DFT results

Calculations on zircon-type YAsO4 (space group I4_1/amd) with r²SCAN+D3 yield a calculated least direct gap of 4.91 eV. Calculations on vacancy-ordered double perovskite Cs2TeBr6 (space group Fm-3m) (on the r2SCAN+rVV10 structure) with G0W0 from PBE yield a calculated least direct gap of 3.59 eV. With B3LYP, we obtain for Rb2Zn3(SeO3)4 (space group P2_1/c) (geometry: r2SCAN) a calculated least direct gap of 6.01 eV. Calculations on KAg11V4O16 (space group Pbca) (geometry: r2SCAN) with r²SCANh yield a calculated least direct gap of 1.91 eV. With HISS, we obtain for Tl4CdI6 (space group P4/mnc) (on the r2SCAN+rVV10 structure) a calculated least direct gap of 2.77 eV. In the lab, it shows a band gap of 2.8 eV (direct). With HSEsol, we obtain for xenotime TbPO4 (remark: 4f levels left out) a calculated least direct gap of 8.04 eV. With SCAN, we obtain for B3 BeTe a calculated least direct gap of 3.99 eV. Experimentally, BeTe (F-43m) has a smallest direct gap of 4.1 eV (zinc blende, 300 K, optical reflection). Calculations on CdI2-type GeI2 (space group P-3m1) with optB88-vdW yield a calculated least direct gap of 1.96 eV. As measured, it has a band gap of 2.59 eV (optical measurement). With r²SCAN+D3, we obtain for CrF2 (space group P2_1/c) (remark: D3 may have made this false) a calculated least direct gap of 1.49 eV. Calculations on beta-Ba2TiO4 with B3LYP yield a calculated least direct gap of 6.14 eV. Calculations on perovskite SmScO3 with revPBE+D3 (remark: 4f levels left out) yield a calculated least direct gap of 4.48 eV. When SmScO3 (Pnma) is measured, the band gap is 5.55 eV (film, ellipsometry). With BLYP, we obtain for CsGeB3O7 (space group Pna21) a calculated least direct gap of 4.38 eV. When CsGeB3O7 (Pna21) is measured, the band gap is 5.76 eV.